Simulation summary

Within MACE-MPA-0 (machine-learned potential), Rh (No. 225) is found to have a cell volume per atom of 14.1 Å3/atom. Measurements on it find a volume of 13.75 Å³/atom (diffraction).